Task: estimate the PET-OMat-S (machine-learned potential) result for Al₆GaAs₅Sb₂ (R3m).
Answer: cell volume per atom 25.4 Å^3/atom

Task: estimate the MACE-MPA-0 (machine-learned potential) result for Sn₂CuPd (P3m1).
Answer: cell volume per atom 20.1 Å^3/atom

Q: What does Stillinger-Weber (force field) give for Cd₄SSeTe₂ (R3m)?
A: The cell volume per atom is 29.9 Å^3/atom.

Task: estimate the PBEsol result for lead dihydride (PbH₂) (Pnma).
Answer: cell volume per atom 15.5 Å^3/atom

Q: What does SevenNet-l3i5 (machine-learned potential) give for rock-salt cadmium selenide?
A: The cell volume per atom is 23.8 Å^3/atom.
Experiment gives CdSe (P63mc) a volume of 28.05 Å³/atom (diffraction).

Q: What does PBEsol give for Mo₂WSi₆ (C222) (uniaxial strain ε = -0.8% along [001])?
A: The cell volume per atom is 13.2 Å^3/atom.

Task: estimate the PBE result for ScLu2AlO6 (R3).
Answer: cell volume per atom 11.8 Å^3/atom

Task: estimate the SevenNet-l3i5 (machine-learned potential) result for HfGe₃O₈ (Amm2).
Answer: cell volume per atom 11.1 Å^3/atom

Q: What does MACE-MPA-0 (machine-learned potential) give for RuCoSi4 (R-3m) (at 1.5 GPa)?
A: The cell volume per atom is 13.9 Å^3/atom.

Task: estimate the MACE-MPA-0 (machine-learned potential) result for GaIn₃Cu₄O₈ (P3̄m1) (biaxial ε∥ = -0.75%, (0001) plane).
Answer: cell volume per atom 13.5 Å^3/atom

Q: What does PBE+U give for Mn₈K₂O₁₇ (C2/m)?
A: The cell volume per atom is 12.8 Å^3/atom.

Task: estimate the PBE result for Mg4S2SeTe (Cmmm).
Answer: cell volume per atom 21.4 Å^3/atom

Task: estimate the MACE-MPA-0+D3(BJ) (machine-learned potential) result for Ga₂InAsSb₂ (Cm).
Answer: cell volume per atom 28.6 Å^3/atom

Task: estimate the GFN1-xTB (tight binding) result for 3R-MoSSe (R3m) (at 3 GPa) (remark: doubtful: it relaxed to a cell whose proportions differ from the given one's by over 8%).
Answer: cell volume per atom 17.7 Å^3/atom

Q: What does PBEsol give for SnCoPF (P4/mmm)?
A: The cell volume per atom is 16.6 Å^3/atom.

Task: estimate the PBEsol result for Si2HfMo2N5 (R3m).
Answer: cell volume per atom 9.3 Å^3/atom

Q: What does PBE give for Ga3Al2N2As3 (Imm2)?
A: The cell volume per atom is 18.0 Å^3/atom.

Q: What does PET-MAD-S 1.6 (machine-learned potential) give for NbSnSr₂O₆ (P4/mmm)?
A: The cell volume per atom is 13.4 Å^3/atom.

Q: What does PBE give for Ge₂Bi₂Te₅ (Cm) (biaxial ε∥ = -0.8%, (001) plane)?
A: The cell volume per atom is 33.1 Å^3/atom.

Q: What does MACE-MPA-0 (machine-learned potential) give for Al₂CuInO₄ (P6̄m2)?
A: The cell volume per atom is 11.4 Å^3/atom.

Task: estimate the PBE+U result for CoFeCa₂O₅ (Cc).
Answer: cell volume per atom 12.6 Å^3/atom
In the lab, CoFeCa2O5 (Pbcm) shows a volume of 12.24 Å³/atom (293 K, diffraction).

Task: estimate the LDA result for anatase-type zirconia (biaxial ε∥ = -3%, (110) plane).
Answer: cell volume per atom 13.6 Å^3/atom
When unstrained ZrO2 (P21/c) is measured, the volume is 11.72 Å³/atom (diffraction).

Task: estimate the RPBE result for Co₂InLiO₄ (C2/m).
Answer: cell volume per atom 10.6 Å^3/atom

Q: What does vdW-DF2 give for CrK₃F₇ (P4/mbm) ((100)-layered antiferromagnetic order)?
A: The cell volume per atom is 16.1 Å^3/atom.

Task: estimate the PET-OMat-S (machine-learned potential) result for TaLi₃Te₄ (Pm3̄m).
Answer: cell volume per atom 26.4 Å^3/atom

Q: What does PET-OMat-S+D3(BJ) (machine-learned potential) give for chalcopyrite beryllium silicon nitride (I4̄2d) (uniaxial strain ε = +1.2% along [001])?
A: The cell volume per atom is 8.3 Å^3/atom.
Experiment gives unstrained BeSiN2 (Pna21) a volume of 8.36 Å³/atom (diffraction).

Task: estimate the MACE-MPA-0 (machine-learned potential) result for NaGa4 (I4/mmm).
Answer: cell volume per atom 21.0 Å^3/atom
Experimentally, NaGa4 (I4/mmm) has a volume of 19.96 Å³/atom (diffraction).

Task: estimate the PBE result for CdHg3S2Se2 (P3m1).
Answer: cell volume per atom 28.6 Å^3/atom

Q: What does PBE give for In₄PN₃ (P4̄3m)?
A: The cell volume per atom is 18.4 Å^3/atom.

Task: estimate the PBE result for NbVO₄ (Cmmm) (under 4 GPa pressure).
Answer: cell volume per atom 10.9 Å^3/atom

Task: estimate the PBE result for SnCsI₂Br (P4/mmm).
Answer: cell volume per atom 46.9 Å^3/atom

Q: What does PBEsol give for SrTi2SnO6 (P4/mmm)?
A: The cell volume per atom is 11.9 Å^3/atom.